Computed values

We ran r2SCAN+D3(BJ) on In$_{7}$FeSe$_{8}$ in Pm (middle dopant pair) and found that its minimum distance between the two iron atoms is 4.031 Å.
When the point defect $\mathrm{V_{F}}^{×}$ (site 6 of 6) in a sheet of MnTa$_{2}$F$_{12}$ (30-atom simulation cell) is calculated with optB88-vdW, the calculated energy separation between the highest filled and lowest empty states is 0.944 eV.
We ran EAM (force field) on FeCoPd$_{4}$Ni$_{5}$ in Cm and found that its polycrystalline transverse sound velocity is 2.198 km/s and its Θ$_{D}$ (elastic) is 316.4 K.
When the point defect $\mathrm{Y_{In}}^{×}$ in B2 YIn in Pm$\bar{3}$m (32-atom simulation cell) is calculated with r2SCAN+SOC, the average DOS within approximately ±0.4 eV of the Fermi level is 0.706 states/eV per atom.
We ran LDA on L10 AuCu in P4/mmm and found that its average DOS within approximately ±0.4 eV of the Fermi level is 0.287 states/eV per atom.
When the point defect $\mathrm{H_{i}}^{×}$ in KTaO$_{3}$ in Pm$\bar{3}$m (40-atom simulation cell) is calculated with r²SCAN, the calculated maximum gap around the Fermi energy is 2.647 eV and the calculated energy separation between the highest filled and lowest empty states is 0.000 eV. As measured, undoped KTaO3 (Pm-3m) has a band gap of 3.6 eV (powder, diffuse reflectance absorption spectroscopy).
When the (010) surface of InGa3N2Sb2 in Cm (7.6 Å film) is calculated with GGA-PBEsol, the IP is 4.85 eV.
When NbW$_{3}$S$_{3}$Se$_{5}$ in Pm is calculated with GFN1-xTB (tight binding), the average DOS within approximately ±0.4 eV of the Fermi level is 0.376 states/eV per atom.
We ran PET-MAD-S 1.6 (machine-learned potential) on the point defect $\mathrm{Nb_{W}}$ in Ra$_{2}$ScWO$_{6}$ in Fm$\bar{3}$m (1-in-4 replacement) and found that its substitution energy E$_{sub}$ is -2.78 eV.
We ran AM05 on MgCd2Te3 in Cc and found that its calculated maximum gap around the Fermi energy is 1.331 eV and its calculated energy separation between the highest filled and lowest empty states is 1.331 eV.
We ran GGA-PBEsol on Y$_{6}$CoBr$_{10}$(010) in P$\bar{1}$ (film 8.0 angstroms in thickness) and found that its maximum local spin moment is 0.069 μB.
We ran PET-MAD-S 1.6 (machine-learned potential) on the point defect $\mathrm{Ca_{Pt}}^{×}$ in Ca$_{2}$Pt$_{2}$Pd$_{2}$P$_{3}$ in I$\bar{4}$m2 (relative to the pure elements, supercell of 36 atoms) and found that its E$_{form}$ is 0.95 eV.